Simulation summary

When the Ni-In-Ag compound Ni3In2Ag (P6/mmm, No. 191) is calculated with r²SCAN, the density is 8.523 g/cc, the average nearest-neighbor distance ⟨d_NN⟩ is 2.600 angstrom, the a-axis lattice constant is 5.174 angstrom, the lattice constant c is 4.315 angstrom and the average distance from the Ag site to its 6 nearest neighbors is 2.587 angstrom.
We ran r²SCAN on the Zr-Au-In compound ZrAuIn2 (P4/mmm, No. 123) and found that its density is 10.45 g/cc, its average nearest-neighbor distance ⟨d_NN⟩ is 3.057 angstrom, its a-axis lattice constant is 4.405 angstrom, its lattice constant c is 4.240 angstrom and its average distance from the Au site to its 12 nearest neighbors is 3.076 angstrom.
We ran HSE06+D3 on rhodium gallium bromide (RhGaBr6) (C2, No. 5) and found that its density is 4.859 g/cc, its average nearest-neighbor distance ⟨d_NN⟩ is 2.479 angstrom, its a-axis lattice constant is 6.380 angstrom, its lattice constant b is 11.04 angstrom, its lattice constant c is 6.642 angstrom and its lattice angle β of the conventional cell is 107.8 degrees.
We ran GGA-PBEsol on MgV2O6 (C2/m) and found that its density is 3.115 g/cc, its average nearest-neighbor distance ⟨d_NN⟩ is 1.737 angstrom, its lattice constant b is 3.458 angstrom, its lattice constant c is 7.003 angstrom and its average distance from the Mg site to its 4 nearest neighbors is 2.100 angstrom. In experiments on it, a = 9.28, b = 3.501, c = 6.731 Å (powder, X-ray diffraction, on the paper's own axes).
We ran GGA-PBEsol on Bi2Te3S (P1, No. 1) and found that its density is 7.082 g/cc, its average nearest-neighbor distance ⟨d_NN⟩ is 2.767 angstrom, its mean nearest-neighbor distance d_NN(S) is 2.460 angstrom and its mean nearest-neighbor distance d_NN(Te) is 2.797 angstrom.
We ran r²SCAN on Mg2Cu2AsP (Imma, No. 74) and found that its density is 4.964 g/cc, its average nearest-neighbor distance ⟨d_NN⟩ is 2.516 angstrom, its a-axis lattice constant is 5.475 angstrom, its lattice constant b is 5.550 angstrom, its lattice constant c is 12.40 angstrom and its average bond length from As to its 9 closest atoms is 2.663 angstrom.
We ran r²SCAN on Heusler Co2FeSn (Fm-3m, No. 225) and found that its density is 9.168 g/cc, its average nearest-neighbor distance ⟨d_NN⟩ is 2.581 angstrom, its a-axis lattice constant is 5.961 angstrom and its average distance from the Sn site to its 8 nearest neighbors is 2.581 angstrom.
When Ga8Sb7As (F-43m) is calculated with r²SCAN, the density is 5.491 g/cc, the average nearest-neighbor distance ⟨d_NN⟩ is 2.601 angstrom, the a-axis lattice constant is 12.16 angstrom, the average bond length from As to its 4 closest atoms is 2.534 angstrom and the average bond length from Sb to its 4 closest atoms is 2.647 angstrom.
We ran r2SCAN+rVV10 on Ti2MoWS2Te6 (Cm, No. 8) and found that its density is 6.761 g/cc, its average nearest-neighbor distance ⟨d_NN⟩ is 2.635 angstrom, its a-axis lattice constant is 27.93 angstrom, its lattice constant b is 3.543 angstrom, its lattice constant c is 6.133 angstrom and its lattice angle β of the conventional cell is 102.7 degrees.
We ran r²SCAN on Zr4Mo (C2/m) and found that its density is 7.154 g/cc, its average nearest-neighbor distance ⟨d_NN⟩ is 2.813 angstrom, its a-axis lattice constant is 14.19 angstrom, its lattice constant b is 4.817 angstrom, its lattice constant c is 3.134 angstrom and its lattice angle β of the conventional cell is 93.35 degrees.
When the Zr-Au-Al compound ZrAuAl2 (P4/mmm, No. 123) is calculated with r²SCAN, the density is 8.174 g/cc, the average nearest-neighbor distance ⟨d_NN⟩ is 2.885 angstrom, the a-axis lattice constant is 4.181 angstrom, the lattice constant c is 3.976 angstrom and the average distance from the Al site to its 12 nearest neighbors is 2.909 angstrom.
We ran GGA-PBEsol on lead mercury tin sulfide (Pb2HgSn3S6) (C2/m, No. 12) and found that its density is 6.629 g/cc, its a-axis lattice constant is 17.69 angstrom, its lattice constant b is 4.130 angstrom, its lattice constant c is 8.291 angstrom, its lattice angle β of the conventional cell is 105.8 degrees and its average distance from the Hg site to its 6 nearest neighbors is 2.830 angstrom.
When cadmium zinc germanide (CdZnGe) (Cmcm, No. 63) is calculated with GGA-PBEsol (remark: doubtful: the cell's symmetry or starting geometry may have kept it from a lower structure), the density is 7.082 g/cc, the average nearest-neighbor distance ⟨d_NN⟩ is 2.647 angstrom, the a-axis lattice constant is 4.201 angstrom, the lattice constant b is 7.291 angstrom, the lattice constant c is 7.667 angstrom and the average distance from the Cd site to its 12 nearest neighbors is 3.093 angstrom.
When Si5GeP8 (Cc, No. 9) is calculated with r²SCAN, the density is 2.638 g/cc, the average nearest-neighbor distance ⟨d_NN⟩ is 2.239 angstrom, the a-axis lattice constant is 9.712 angstrom, the lattice constant b is 16.86 angstrom, the lattice constant c is 7.086 angstrom and the lattice angle β of the conventional cell is 90.46 degrees.
When Ba2LuPO6 (Fm-3m, No. 225) ((001) in-plane biaxial strain of -0.8%) is calculated with r²SCAN, the density is 7.664 g/cc, the average nearest-neighbor distance ⟨d_NN⟩ is 2.006 angstrom, the shortest bond length from Ba to its first coordination sphere is 2.802 angstrom, the d_max from Ba to its first coordination shell is 2.822 angstrom and the relative change in the (001) interplanar spacing is 0.633 %.
When RbBaAgVSe4 (I-4, No. 82) is calculated with r²SCAN, the density is 4.816 g/cc, the average nearest-neighbor distance ⟨d_NN⟩ is 2.637 angstrom, the a-axis lattice constant is 7.788 angstrom, the lattice constant c is 7.931 angstrom and the average distance from the Rb site to its 4 nearest neighbors is 3.270 angstrom.
When LaY2C3O9F3 (Amm2, No. 38) is calculated with r²SCAN, the density is 4.492 g/cc, the average nearest-neighbor distance ⟨d_NN⟩ is 1.613 angstrom, the a-axis lattice constant is 4.823 angstrom, the lattice constant b is 12.22 angstrom, the lattice constant c is 6.947 angstrom and the average bond length from La to its 11 closest atoms is 2.585 angstrom.
When the Co-Al-Ru-Cu compound CoAlRuCu (I4/mmm, No. 139) is calculated with r²SCAN, the density is 8.309 g/cc, the average nearest-neighbor distance ⟨d_NN⟩ is 2.558 angstrom, the a-axis lattice constant is 3.618 angstrom, the lattice constant c is 15.30 angstrom, the average bond length from Ru to its 12 closest atoms is 2.608 angstrom and the average bond length from Al to its 12 closest atoms is 2.608 angstrom.
When hafnium germanide (HfGe) (Cmcm, No. 63) is calculated with r²SCAN, the density is 11.51 g/cc, the average nearest-neighbor distance ⟨d_NN⟩ is 2.659 angstrom, the a-axis lattice constant is 3.750 angstrom, the lattice constant b is 10.03 angstrom, the lattice constant c is 3.851 angstrom and the shortest interatomic distance involving Hf is 2.687 angstrom.
We ran r²SCAN on Li2Be2PBi (P4mm) and found that its density is 4.684 g/cc, its average nearest-neighbor distance ⟨d_NN⟩ is 2.461 angstrom, its a-axis lattice constant is 3.870 angstrom, its lattice constant c is 6.436 angstrom and its average distance from the Bi site to its 4 nearest neighbors is 2.549 angstrom.
We ran r²SCAN on lithium scandium gallium sulfide (Li2ScGaS4) (I-4, No. 82) and found that its density is 2.477 g/cc, its average nearest-neighbor distance ⟨d_NN⟩ is 2.349 angstrom, its a-axis lattice constant is 5.629 angstrom, its lattice constant c is 10.87 angstrom and its average distance from the S site to its 4 nearest neighbors is 2.412 angstrom.
When Zr3Ir6FeCo2 (C2/m) is calculated with GGA-PBEsol (remark: not the ground state), the density is 15.31 g/cc, the average nearest-neighbor distance ⟨d_NN⟩ is 2.712 angstrom, the a-axis lattice constant is 9.425 angstrom, the lattice constant b is 5.498 angstrom, the lattice constant c is 6.700 angstrom and the lattice angle β of the conventional cell is 90.94 degrees.
We ran r²SCAN on the Mo-Cu compound MoCu3 (Pmmm, No. 47) and found that its density is 9.433 g/cc, its average nearest-neighbor distance ⟨d_NN⟩ is 2.499 angstrom, its a-axis lattice constant is 2.499 angstrom, its lattice constant b is 3.699 angstrom, its lattice constant c is 5.458 angstrom and its average distance from the Cu site to its 12 nearest neighbors is 2.607 angstrom.
When the Zr-Rh-Ni-Zn compound ZrRhNiZn (F-43m, No. 216) is calculated with r²SCAN, the density is 8.966 g/cc, the average nearest-neighbor distance ⟨d_NN⟩ is 2.675 angstrom, the a-axis lattice constant is 6.177 angstrom and the average distance from the Zn site to its 8 nearest neighbors is 2.675 angstrom.
We ran r²SCAN on thallium indium sulfide (Tl3In5S4) (P3m1, No. 156) and found that its density is 6.531 g/cc, its average nearest-neighbor distance ⟨d_NN⟩ is 2.793 angstrom, its a-axis lattice constant is 8.127 angstrom, its lattice constant c is 5.847 angstrom, its average bond length from In to its 3 closest atoms is 2.783 angstrom and its average bond length from Tl to its 3 closest atoms is 3.098 angstrom.
We ran r²SCAN on the Sc-Zr compound ScZr3 (P-6m2, No. 187) and found that its density is 5.579 g/cc, its average nearest-neighbor distance ⟨d_NN⟩ is 3.176 angstrom, its a-axis lattice constant is 3.263 angstrom, its lattice constant c is 10.29 angstrom and its average distance from the Sc site to its 12 nearest neighbors is 3.237 angstrom.
When calcium ruthenium nitride (CaRuN) (P42/mmc, No. 131) is calculated with r²SCAN, the density is 5.449 g/cc, the average nearest-neighbor distance ⟨d_NN⟩ is 2.090 angstrom, the a-axis lattice constant is 3.754 angstrom, the lattice constant c is 6.711 angstrom and the average distance from the Ru site to its 2 nearest neighbors is 1.877 angstrom.
When copper scandium zirconium oxide (CuSc2ZrO) (P4/mmm, No. 123) is calculated with r²SCAN, the density is 5.314 g/cc, the average nearest-neighbor distance ⟨d_NN⟩ is 2.338 angstrom, the a-axis lattice constant is 4.297 angstrom, the lattice constant c is 4.412 angstrom and the average distance from the Cu site to its 12 nearest neighbors is 3.066 angstrom.
When Na2TeCl4I2 (I4/m, No. 87) is calculated with r²SCAN, the density is 3.107 g/cc, the average nearest-neighbor distance ⟨d_NN⟩ is 2.715 angstrom, the a-axis lattice constant is 8.054 angstrom, the lattice constant c is 9.380 angstrom and the average distance from the Na site to its 12 nearest neighbors is 3.864 angstrom.
We ran r²SCAN on the Ba-Pd-Cu compound Ba2PdCu (R3m, No. 160) and found that its density is 4.976 g/cc, its average nearest-neighbor distance ⟨d_NN⟩ is 2.957 angstrom, its a-axis lattice constant is 4.519 angstrom, its lattice constant c is 25.16 angstrom and its average distance from the Pd site to its 3 nearest neighbors is 2.609 angstrom.
When strontium zinc oxide (SrZnO2) (P3121, No. 152) is calculated with r²SCAN, the density is 5.060 g/cc, the average nearest-neighbor distance ⟨d_NN⟩ is 2.051 angstrom, the a-axis lattice constant is 5.681 angstrom, the lattice constant c is 6.516 angstrom and the average bond length from Sr to its 4 closest atoms is 2.485 angstrom.
We ran r²SCAN on Co2B (I4/mcm) and found that its density is 8.289 g/cc, its average nearest-neighbor distance ⟨d_NN⟩ is 2.116 angstrom, its a-axis lattice constant is 4.920 angstrom, its lattice constant c is 4.260 angstrom and its average bond length from Co to its 15 closest atoms is 2.452 angstrom. In experiments on it, the density is 8100 kg/m³ and a = 5.006, c = 4.212 Å (tetragonal).